{"compound": "lead tin oxide PbSnO3", "space_group": "P4mm", "method": "rVV10", "remark": "doubtful", "mean atomic volume [Å³/atom]": 14.4, "expt.": "PbSnO3 (Fd-3m): volume = 15.39 Å³/atom (diffraction)"}
{"compound": "Li-Cd compound Li3Cd", "space_group": "Fm-3m", "method": "PBEsol", "C44 [GPa]": 20.97, "Poisson's ratio from the Hill-averaged bulk and shear moduli": 0.331}
{"compound": "Al2PSb", "space_group": "R3m", "system": "(0001)-plane biaxial strain: +1%, cell clamped out of plane", "method": "LDA", "computed band gap [eV]": 0.21}
{"compound": "vanadium iron gallium carbide V3Fe3Ga2C2", "space_group": "P-4m2", "method": "RPBE", "electronic DOS in a window of about ±0.2 eV centered on the Fermi energy [states/eV per atom]": 0.862, "electron spin polarization in an energy window around EF [%]": -29.60, "maximum site-projected spin moment [μ_B]": 1.882}
{"compound": "Mo5B6", "space_group": "Cmmm", "method": "PBEsol", "largest Mo–ligand distance in the first coordination shell [Å]": 2.504}
{"compound": "delafossite PdCoO2", "space_group": "R-3m", "method": "LDA", "cell parameter a [Å]": 2.787, "lattice constant c [Å]": 17.49, "volumetric mass density [g cm⁻³]": 8.356, "average nearest-neighbor distance ⟨dNN⟩ [Å]": 1.893, "shortest Co–neighbor distance in the first coordination shell [Å]": 1.868, "largest Co–ligand distance in the first coordination shell [Å]": 1.868, "expt.": "a = 2.83, c = 17.743 Å (delafossite)"}
{"compound": "CdGeTe4Tl2", "space_group": "I-42m", "system": "+2% strain along [001], no Poisson relaxation", "method": "PET-MAD-S 1.6 (machine-learned potential)", "remark": "without LO-TO splitting", "ω_max(Γ) [1/cm]": 217}
{"compound": "Y2InGaO6", "space_group": "P-6m2", "system": "+2% uniaxial strain along [1-100]", "method": "WC", "hole conductivity effective mass (directional harmonic mean) [mₑ]": 1.118}